Benchmark for K2WO2(P2O7) (C2/c)

Volume: calculated: r2SCAN meta-GGA 15.2 Å³/atom | lab: 15.08 Å³/atom (diffraction)